First-principles data

We ran r²SCAN on Hf3Si2N6 [R-3m, No. 166] and found that its density is 9.56 g/cm³, its energy above competing phases is 162 meV/atom, its cohesive energy is 6.68 eV/atom and its states at Fermi level is 0.17 per eV per atom. We ran r2SCAN+D4 on HfGeTe4 [Cmc21, No. 36] and found that its energy of formation is -0.53 eV/atom. We ran r2SCAN+U on Mo3Ga2O12 [R-3, No. 148] and found that its density is 3.70 g/cm³ and its energy above competing phases is -1 meV/atom. When Ti2O3 [Cmcm, No. 63] is calculated with r2SCAN+U, the volume is 10.9 Å³/atom. Experiment gives Ti2O3 (R-3c) a volume of 10.53 Å³/atom (diffraction). We ran r²SCAN on Ba2HfNb4O9 [P4/mmm] and found that its density is 7.40 g/cm³, its energy above competing phases is 1 meV/atom, its cohesive energy is 6.83 eV/atom and its states at Fermi level is 0.16 per eV per atom. We ran r2SCAN+rVV10 on Bi2Ba5O2 [Pnma, No. 62] and found that its density is 5.92 g/cm³, its energy above competing phases is 40 meV/atom and its cohesive energy is 4.37 eV/atom. We ran HSE on Ba2(SO4)2·H2O [P31, No. 144] and found that its computed least direct gap is 7.40 eV. When CuCaSrSF3 [P4/nmm, No. 129] is calculated with r²SCAN, the energy of formation is -3.10 eV/atom. When a (10-1)-oriented surface of ZrAgCsTe2S [P21/m, No. 11] is calculated with r2SCAN+rVV10, the ionization energy is 1.96 eV. We ran r²SCAN on Na3Ba3Ca3ScB6N12 [R3m] and found that its density is 3.50 g/cm³ and its cohesive energy is 5.26 eV/atom. We ran r2SCAN+rVV10 on SrSn2S3 [Imm2] and found that its computed band gap is 0.55 eV. When AlGaRu [P4/nmm, No. 129] is calculated with r²SCAN, the net moment is 0.00 μB/atom. We ran r²SCAN on Sc4Hf3Zr2C6N2HF [R3m, No. 160] and found that its density is 7.32 g/cm³, its energy above competing phases is 34 meV/atom, its cohesive energy is 6.96 eV/atom and its states at Fermi level is 0.08 per eV per atom. We ran r²SCAN on a (310)-oriented surface of Ir2Ru6V [Cmcm, No. 63] and found that its work function is 4.80 eV. We ran r2SCAN+rVV10 on Bi2PbS4 [Pnma, No. 62] and found that its volume is 24.9 Å³/atom. As measured, Bi2PbS4 (Pnma) has a volume of 25.19 Å³/atom (diffraction). When a (100)-oriented surface of Au3IrZr2 [Amm2, No. 38] is calculated with learned potential, on a structure that it relaxed and DFT didn't, the adsorption energy of CO by a learned potential, on a structure that it relaxed and DFT didn't is -1.78 eV. We ran r²SCAN on a (11-20)-oriented surface of TaScMg2O6 [R3, No. 146] (against: GaAs) and found that its semilocal ionisation energy is 7.40 eV and its semilocal electron affinity is 2.47 eV. We ran r²SCAN on a (001)-oriented surface of CoW2 [P42/mnm, No. 136] and found that its surface energy is 3.21 J/m2. When the (010) surface of RbGaSe2 [C2/c] is calculated with r2SCAN+rVV10, the surface energy is 0.19 J/m2. When Hg2Ag3Sc [Amm2, No. 38] is calculated with r²SCAN, the density is 11.09 g/cm³, the cohesive energy is 2.40 eV/atom and the states at Fermi level is 0.48 per eV per atom. When Pd6YSrB [F-43m, No. 216] is calculated with r²SCAN, the volume is 16.5 Å³/atom. We ran r²SCAN on Sn2Ga2S5 [Pna21, No. 33] and found that its net moment is 0.00 μB/atom. We ran r²SCAN on pyrochlore La2Ti2O7 [Fd-3m] and found that its density is 5.69 g/cm³, its energy above competing phases is 62 meV/atom and its cohesive energy is 6.95 eV/atom. As measured, La2Ti2O7 (monoclinic layered perovskite, P21) has a density of 5.78 g/cm³ (theoretical density from unit cell). When Nb6I13F [Aea2, No. 41] is calculated with r2SCAN+rVV10, the energy of formation is -0.77 eV/atom. We ran r2SCAN+rVV10 on Cu3NiTe8 [P-3m1] and found that its volume is 23.0 Å³/atom. When Al3FeNbSc [R3m, No. 160] is calculated with r²SCAN, the bulk modulus is 120 GPa. We ran r2SCAN0 on Mg16Si7PoO32 [P-43m] and found that its computed band gap is 6.25 eV. When AgLa2KTe4 [P2/m, No. 10] is calculated with HSE, the computed band gap is 1.83 eV. We ran HSE on Dy2CaSe4 [P2/m, No. 10] (remark: without spin-orbit coupling) and found that its complexity factor of the holes in HSE06 is 1.3, its hole mass in HSE06, in the lightest direction is 0.60 mₑ, its hole mass in HSE06, in the heaviest direction is 1.10 mₑ, its least vertical distance from the holes' band to the next, near its edge, in HSE06 is 0.03 eV, its assured complexity factor of the holes in HSE06 is 1.3 and its assured density-of-states mass of the holes in HSE06 is 1.00 mₑ. When ordered Mg0.5Zn0.5O [Pmmn, No. 59] is calculated with r2SCAN+rVV10, the volume is 9.4 Å³/atom. We ran r2SCAN+rVV10 on MnWSb7(BF4)7F36 [Cmm2] and found that its volume is 12.8 Å³/atom. When Os2Ga5Si [P1] (no spin) is calculated with r²SCAN, the density is 9.01 g/cm³ and the cohesive energy is 4.61 eV/atom.